{"formula": "COTe", "sg": "R3m", "case": "pressurized to 1 GPa", "xc": "HSE06+D3", "remark": "without LO-TO splitting", "highest Γ-point phonon frequency [cm-1]": 2025}
{"formula": "Ga2PAs", "sg": "Cm", "xc": "r²SCAN", "remark": "without LO-TO splitting", "highest Γ-point phonon frequency [cm-1]": 369}
{"formula": "Zn4Cu3", "sg": "I4/mmm", "xc": "r²SCAN", "remark": "without LO-TO splitting", "highest Γ-point phonon frequency [cm-1]": 214}
{"formula": "HfTiW2Si2", "sg": "Amm2", "xc": "MACE-MPA-0 (machine-learned potential)", "remark": "without LO-TO splitting", "highest Γ-point phonon frequency [cm-1]": 373}
{"formula": "TiPd2O6", "sg": "P-31m", "xc": "MACE-MPA-0+D3(BJ) (machine-learned potential)", "remark": "without LO-TO splitting", "highest Γ-point phonon frequency [cm-1]": 674}
{"formula": "Mg3Y2Co2", "sg": "Cmmm", "xc": "PBEsol", "remark": "without LO-TO splitting", "highest Γ-point phonon frequency [cm-1]": 250}
{"formula": "YZn2In", "sg": "Cmcm", "xc": "PET-OMAD-S (machine-learned potential)", "remark": "without LO-TO splitting", "highest Γ-point phonon frequency [cm-1]": 208}
{"formula": "TaRh", "sg": "Cmmm", "xc": "PET-MAD-S 1.6 (machine-learned potential)", "remark": "without LO-TO splitting", "highest Γ-point phonon frequency [cm-1]": 203}
{"formula": "Cs2SnIClBr2", "sg": "Pm", "xc": "PBEsol", "remark": "without LO-TO splitting", "highest Γ-point phonon frequency [cm-1]": 179}
{"formula": "CaIn2Se4", "sg": "P-42m", "xc": "PBEsol", "remark": "without LO-TO splitting", "highest Γ-point phonon frequency [cm-1]": 221}
{"formula": "C16H8Br2N2O2", "sg": "P21/c", "xc": "HSE06+D3", "remark": "without LO-TO splitting", "highest Γ-point phonon frequency [cm-1]": 3509, "experiment": "highest zone-centre phonon 3283 cm⁻¹ (powder, infrared absorption in KBr)"}
{"formula": "Ti3MoRu3Co", "sg": "P4mm", "xc": "PBEsol", "remark": "without LO-TO splitting", "highest Γ-point phonon frequency [cm-1]": 350}
{"formula": "TiWMoCo", "sg": "Imm2", "xc": "PET-OMat-S (machine-learned potential)", "remark": "without LO-TO splitting", "highest Γ-point phonon frequency [cm-1]": 274}
{"formula": "Si6H16O4P2", "sg": "P-1", "xc": "SevenNet-0+D3(BJ) (machine-learned potential)", "remark": "doubtful: it relaxed to a cell whose proportions differ from the given one's by over 8%; without LO-TO splitting", "highest Γ-point phonon frequency [cm-1]": 2226}
{"formula": "CaF2-type nickel disilicide", "case": "under biaxial strain of +0.75% in the (001) plane", "xc": "PBEsol", "remark": "without LO-TO splitting", "highest Γ-point phonon frequency [cm-1]": 341}
{"formula": "CaRhO6Br", "sg": "P312", "xc": "PBEsol", "remark": "without LO-TO splitting", "highest Γ-point phonon frequency [cm-1]": 683}
{"formula": "Rb2PdF3Cl", "sg": "Amm2", "xc": "PBEsol", "remark": "without LO-TO splitting", "highest Γ-point phonon frequency [cm-1]": 504}
{"formula": "Fe6CoNi5", "sg": "P2/m", "xc": "EAM (force field)", "remark": "without LO-TO splitting", "highest Γ-point phonon frequency [cm-1]": 297}
{"formula": "Mn8Ge", "sg": "I4/mmm", "xc": "HSE06", "remark": "without LO-TO splitting", "highest Γ-point phonon frequency [cm-1]": 345}
{"formula": "Pb2H6Zn", "sg": "P21/c", "xc": "rVV10", "remark": "without LO-TO splitting", "highest Γ-point phonon frequency [cm-1]": 1705}
{"formula": "Mn3Si", "sg": "Pm-3m", "xc": "PET-OMat-S (machine-learned potential)", "remark": "without LO-TO splitting", "highest Γ-point phonon frequency [cm-1]": 359}
{"formula": "BaInAlO4", "sg": "I4mm", "xc": "vdW-DF-cx", "remark": "without LO-TO splitting", "highest Γ-point phonon frequency [cm-1]": 751}
{"formula": "InYGa", "sg": "P-62m", "xc": "PET-MAD-S 1.6 (machine-learned potential)", "remark": "without LO-TO splitting", "highest Γ-point phonon frequency [cm-1]": 170}
{"formula": "HfTa2CrC3", "sg": "R3m", "xc": "PET-OMat-S (machine-learned potential)", "remark": "without LO-TO splitting", "highest Γ-point phonon frequency [cm-1]": 665}